Calculated properties

B2 FeCo (211) surface [Pm$\bar{3}$m] | r2SCAN | work function 4.22 eV
sodium ruthenium oxide Na$_{3}$Ru$_{4}$O$_{12}$ [R$\bar{3}$] | r2SCAN | shear modulus 40 GPa | Young's modulus 103 GPa
Be$_{4}$Zn$_{2}$As$_{2}$Te$_{3}$ [I$\bar{4}$m2] | r2SCAN | computed least direct gap 0.86 eV | computed band gap with spin-orbit coupling 0.69 eV
PbBiMn$_{2}$AlO$_{8}$ (010) surface [Cm] | r2SCAN+rVV10 | surface energy 1.40 J/m²
GaB$_{4}$As$_{5}$ [I$\bar{4}$], point defect $\mathrm{Be_{B}}$ | the study of a defect (r2SCAN+rVV10, against HSE06's band edges) | defect's formation energy in mid-gap, under the growth that favours it -0.07 eV
Mg$_{2}$RhSb$_{3}$O$_{10}$(OH)$_{2}$ [P$\bar{1}$] | a learned potential, on slabs that it relaxed and DFT didn't | mean surface energy of the equilibrium shape, from slabs that a learned potential relaxed and DFT didn't 0.93 J/m² | share of the equilibrium shape on its main form of face, from slabs that a learned potential relaxed and DFT didn't 27 % | flatness of the equilibrium shape, from slabs that a learned potential relaxed and DFT didn't 1.46 | elongation of the equilibrium shape, from slabs that a learned potential relaxed and DFT didn't 1.48 | sphericity of the equilibrium shape, from slabs that a learned potential relaxed and DFT didn't 0.85
SrLa$_{2}$Sb$_{2}$Se$_{3}$ [P4/nmm] | r2SCAN+rVV10 | density 6.18 g/cm³ | energy above competing phases 37 meV/atom | cohesive energy 4.90 eV/atom | states at Fermi level 0.07 per eV per atom
intermetallic Nb$_{2}$OsAl$_{3}$ [P6$_{3}$/mmc] | r2SCAN | bulk modulus 190 GPa
cubic Laves phase TiCr$_{2}$ (111) surface, no spin | r2SCAN | surface energy 3.41 J/m²
Be6BN4 [P-3m1] | HSE06 | computed band gap 0.00 eV
Ho6AsP4 [Cmcm] | r2SCAN (remark: 4f moments left out) | net magnetic moment 0.00 μB per atom
barium tantalum oxide Ba$_{4}$Ta$_{6}$O$_{19}$ [I23], face: (1 0 0) | r2SCAN | surface energy of the lowest termination of (100) 0.75 J/m²
trisodium arsenide (Na$_{3}$As) [P6$_{3}$cm] | r2SCAN | electronic permittivity by r2SCAN 7.42
Lu3As5O12 [P1] | HSE06 | computed least direct gap 5.03 eV | computed band gap with spin-orbit coupling 5.00 eV | density 6.34 g/cm³ | energy above competing phases 27 meV/atom
CaFe$_{2}$Sb$_{2}$(PO$_{4}$)$_{6}$ [R$\bar{3}$] | r2SCAN+U | shear modulus 53 GPa | Young's modulus 129 GPa
Li$_{6}$CdZn$_{5}$V$_{5}$SbO$_{24}$ [P1] | PBEsol | net magnetic moment 0.00 μB per atom
ordered In$_{1.5}$Ga$_{0.5}$O$_{3}$ (10$\bar{1}$7) surface [R3] | r2SCAN (remark: may be polar) | surface energy 1.42 J/m²
KZn₄P₃(041) slab [Cmcm] | r2SCAN | surface energy 0.44 J/m²
LuAu3O6 [C2/m] | DD-r2SCANH with spin-orbit coupling | computed band gap 2.62 eV
platinum copper silicide Pt$_{5}$Cu$_{2}$Si [Pbam], (100) facet | r2SCAN | work function 5.02 eV
Ca5Ge3O11 [C2/m] | HSE06 | computed least direct gap 5.19 eV | computed band gap with spin-orbit coupling 5.19 eV | density 3.76 g/cm³ | energy above competing phases 17 meV/atom
chalcopyrite cadmium tin diphosphide [I$\bar{4}$2d] | r2SCAN+rVV10 | formation energy -0.16 eV per atom [experimental value: formation enthalpy = -89.8 kJ/mol]
ordered Cd$_{0.2}$Zn$_{0.8}$Se [I$\bar{4}$] | HSE06 | computed least direct gap 2.18 eV | computed band gap with spin-orbit coupling 2.04 eV [experimental value: Cd0.2Zn0.8Se (alloy, zincblende, F-43m): band gap = 2.37 eV (film, 300 K, spectroscopic ellipsometry)]
zirconium nitride Zr$_{6}$N$_{5}$ [C2/m], (10$\bar{1}$) facet | r2SCAN | work function 2.68 eV